| crystal | space group | case | functional | result | experimental value |
|---|---|---|---|---|---|
| ScPtGa | Pnma | - | PBE | density ρ 9.74 g/cm3; decomposition energy (negative if stable) -73 meV atom⁻¹; cohesive energy 5.15 eV/atom; total density of states (TDOS) at EF 0.47 per eV per atom | - |
| Li2CoO3 | Cmc21 | - | r2SCAN+U | density ρ 3.14 g/cm3; decomposition energy (negative if stable) 131 meV atom⁻¹ | - |
| CeNaTe₂ | I4₁/amd | - | r2SCAN | calculated direct gap Eg^dir 0.93 eV | - |
| ordered Rb₁.₅Na₀.₅I | P3̄m1 | - | r2SCAN+rVV10 | formation energy from the elements -1.07 eV/atom | - |
| Bi₂Ra₂Zn | Ibam | - | HSE06 | calculated band gap 0.78 eV | - |
| Tl2AlCrF6 | I4/mmm | transition: Néel | r2SCAN linear response | paramagnetic Curie temperature θp from linear-response theory -68 K; energy width of the spin-wave dispersion from a linear-response (LR) calculation 6 meV; spin-wave velocity (linear response) 3.5 km s⁻¹ | - |
| AlOF | P-3 | - | PBE | density ρ 3.11 g/cm3; decomposition energy (negative if stable) 48 meV atom⁻¹; cohesive energy 5.74 eV/atom | - |
| FeAsO4 | P3121 | - | PBE | largest atomic magnetic moment 3.56 μ_B; magnetic polarization J 0.00 T; magnetic energy difference ΔE = E_other − EFM (lowest-energy other order) -47 meV per magnetic atom | FeAsO4 (P21/c): ordered moment = 4.01 μB (for Fe, 4.2 K, time-of-flight neutron powder diffraction) |